| compound | space group | case | measured | functional | remark | formation energy [eV/atom] |
|---|---|---|---|---|---|---|
| Ca2SnGeF8 | P4mm | - | - | DFT (LDA) | doubtful: it includes the strain energy of another functional's geometry | -3.20 |
| Hf2RuN3 | P-3m1 | - | - | revPBE | doubtful: it includes the strain energy of another functional's geometry | -0.82 |
| Er2V2O7 | Fd-3m | - | - | PBE+U | - | -3.26 |
| B2NAs | R3m | - | - | DFT-PBEsol | - | 0.07 |
| MgHo2Co2 | Cmmm | - | - | DFT-PBE | - | -0.20 |
| HfTiSbP | P-6m2 | P3m1 site ordering, fraction of unlike pairs = 5% | - | SevenNet-l3i5 (machine-learned potential) | - | -0.97 |
| GaN | P-6m2 | - | GaN (P63mc): formation enthalpy -160 kJ/mol (298 K, thermochemical tables) | PBE+D3(BJ) | - | 0.34 |
| Heusler TaRu2Al | Fm-3m | - | - | DFT-PBE | - | -0.73 |